| Compound | Space group | experimental value | Theory | Result |
|---|---|---|---|---|
| triclinic Ca7Mn8Si17O48 (010) | P1, No. 1 | - | r²SCAN+U | γ_surf 0.94 J m⁻² |
| rhombohedral Pd6B (palladium boride) | R-3, No. 148 | - | DFT (r2SCAN) | cell volume per atom 14.1 Å³/atom |
| cubic intermetallic MgPt2Sn3 | Pn-3m, No. 224 | - | DFT (r2SCAN) | bulk modulus 111 GPa |
| tetragonal CsCa2SmCu8Si6As2 | P4/mmm, No. 123 | - | DFT (r2SCAN) | mass density 5.49 g/cc; formation energy with respect to competing phases 79 meV per atom; DOS at E_F 0.35 per eV per atom |
| Y2PdGa | Imma | - | DFT (r2SCAN) | heat of formation -0.81 eV per atom |
| monoclinic YBiMgSiO6 | Pc, No. 7 | - | DFT (r2SCAN) | G 94 GPa; elastic modulus 241 GPa |
| hexagonal intermetallic MgRh2Ga | P6_3/mmc, No. 194 | - | DFT (r2SCAN) | cell volume per atom 15.7 Å³/atom |
| orthorhombic ZnB6N6 (010) | Pmm2, No. 25 | - | DFT (r2SCAN) | WF 3.75 eV |
| rhombohedral CdGa2O4 (cadmium gallium oxide) | R-3m, No. 166 | CdGa2O4 (Fd-3m): formation enthalpy = -1356 kJ/mol (298 K, Kubaschewski's thermochemical tables) | DFT (r2SCAN) | heat of formation -1.74 eV per atom |
| hexagonal intermetallic Y6Ir17 | P-6m2, No. 187 | - | DFT (r2SCAN) | mass density 15.32 g/cc; formation energy with respect to competing phases 23 meV per atom; cohesive energy per atom 6.99 eV per atom; DOS at E_F 0.78 per eV per atom |
| monoclinic intermetallic MnCo2Ir7 | Pm, No. 6 | - | DFT (r2SCAN) | calculated band gap 0.00 eV |
| Cd3I5 | P3m1 | - | r²SCAN+rVV10 | G 9 GPa; elastic modulus 23 GPa |